Simulation summary

When AlAu2Sr (R-3m) is calculated with r2SCAN, the theoretical energy gap is 0.00 eV. When Al2GaP2Sb (I-4m2) is calculated with HLE17 (remark: doubtful), the hole effective mass mh* harmonically averaged over directions is 0.282 m_e. When FeSb2 (Pnnm) is measured, the volume is 20.32 Å³/atom (diffraction). When FeSb2 (I4/mcm) is calculated with r²SCAN+rVV10, the volume per atom is 20.2 Å³ per atom. We ran LDA on Hf2TiN (Immm) and found that its volume per atom is 15.5 Å³ per atom. When CrMoV2 (Fm-3m) (+0.75% uniaxial strain parallel to [110]) is calculated with revTPSS, the electronic DOS in a window of about ±0.2 eV centered on the Fermi energy is 0.839 states/eV per atom and the Fermi-surface average of vF is 5.110 10⁵ m/s. When ordered Mg0.5Zn0.5Se (P-4m2) is calculated with PET-OMAD-S (machine-learned potential), the mean phonon thermal conductivity κph at a temperature of 300 K is 11.72 W/mK, the phonon thermal conductivity κph in the plane normal to c at 300 K is 12.28 W/mK, the lattice thermal conductivity parallel to c (300 K) is 10.62 W/mK and the average lattice thermal conductivity of the isotopically pure crystal at 300 K is 12.24 W/mK. We ran HSE06 on In4ZnAs4S (R3m) and found that its volume per atom is 27.0 Å³ per atom. When ZnNiLa2Si2 (Pmm2) is calculated with r2SCAN, the volume per atom is 21.6 Å³ per atom. When NbSe2H (R3m) is calculated with HSE06+D3, the density ρ is 6.308 g/cm³, the mean NN distance is 2.287 Å and the mean separation ⟨d⟩ between niobium and its 3 closest neighbors is 1.956 Å. When MgCuAgHfTe4 (I-4) is calculated with optB88-vdW, the E_form is -0.45 eV per atom. We ran PBEsol on ordered BaSr0.5Ca3.5Cd (I4mm) and found that its elastic constant C33 is 22.67 GPa, its elastic constant C44 is 14.12 GPa, its ν (Hill average) is 0.270, its longitudinal wave velocity of the polycrystalline aggregate is 3.194 km s⁻¹, its polycrystalline transverse sound velocity is 1.792 km s⁻¹ and its elastic Debye temperature θD is 174.3 K. When GaAlPBi (P3m1) (on the lattice of GaAlPSb) is calculated with HISS+SOC (remark: doubtful: the gap is so narrow that the bands may be crossed or inverted), the theoretical energy gap is 0.09 eV. We ran r²SCAN+rVV10 on VInSbF6 (P3) (remark: without LO-TO splitting) and found that its maximum zone-center phonon frequency (no LO-TO splitting) is 459 cm^-1. When LaGeNO2 (Imma) is calculated with HSE06, the average electron effective mass is 0.56 m_e. We ran SevenNet-0 (machine-learned potential) on VZr3N4 (Pmm2) and found that its volume per atom is 11.5 Å³ per atom. We ran Stillinger-Weber (force field) on ordered Hg0.5Zn0.5Te (I-42d) (pressure: 1.5 GPa) and found that its lowest zone-center optical phonon frequency (negative if imaginary) is 60.09 cm^-1. When Ni2NbSi2 (P4/mbm) is calculated with r2SCAN, the electronic DOS in a window of about ±0.2 eV centered on the Fermi energy is 0.597 states/eV per atom. When Sc6Mg2CO (Fm-3m) is calculated with AM05, the E_form is -0.86 eV per atom. When Ba3OS2 (P-3m1) (under uniaxial strain of +2.4% in the [1-100] direction, other dimensions fixed) is calculated with B1WC, the theoretical energy gap is 3.05 eV. When In7PAs6 (R3m) (-2% uniaxial strain parallel to [11-20]) is calculated with PBEsol, the volume per atom is 27.5 Å³ per atom. We ran r2SCAN on In2Sn (C2/m) (remark: doubtful) and found that its electronic DOS in a window of about ±0.2 eV centered on the Fermi energy is 0.443 states/eV per atom. When V2C (R-3m) is calculated with PBEsol (remark: doubtful: the cell is unstable against strain in DFT), the elastic constant C11 is 362.4 GPa, the elastic constant C12 is 114.0 GPa, the elastic constant C13 is 156.0 GPa, the elastic constant C33 is 337.7 GPa and the elastic constant C44 is -92.04 GPa. When Pt2Pd3 (I4/mmm) is calculated with SevenNet-l3i5 (machine-learned potential), the bulk modulus B0 is 193 GPa. We ran HSE06 on RhSrAs (P63/mmc) and found that its volume per atom is 23.1 Å³ per atom. We ran MACE-MPA-0 (machine-learned potential) on ordered Ge0.25Sn0.5Si0.25 (Cm) and found that its bulk modulus B0 is 49 GPa. When Rb2MgO2 (Ibam) is calculated with r2SCAN, the volume per atom is 19.0 Å³ per atom. We ran r2SCAN on La2MgSiO6 (R-3) and found that its theoretical energy gap is 4.45 eV. When SnScMg2 (P4/mmm) (pressure: 6 GPa) is calculated with HSE06, the theoretical energy gap is 0.00 eV. We ran BEEF-vdW on HfZr2Pd (P4/mmm) and found that its lowest zone-center optical phonon frequency (negative if imaginary) is 90.55 cm^-1. When Mg2BeCd3Te6 (P3m1) is calculated with PBEsol, the average electron effective mass is 0.11 m_e. When K3HCl2 (P-3m1) (-1.5% uniaxial strain along [11-20]) is calculated with PBEsol, the theoretical Eg (direct) is 4.157 eV. We ran PBEsol on SrRu2Ga3 (P6/mmm) and found that its E_form is -0.30 eV per atom.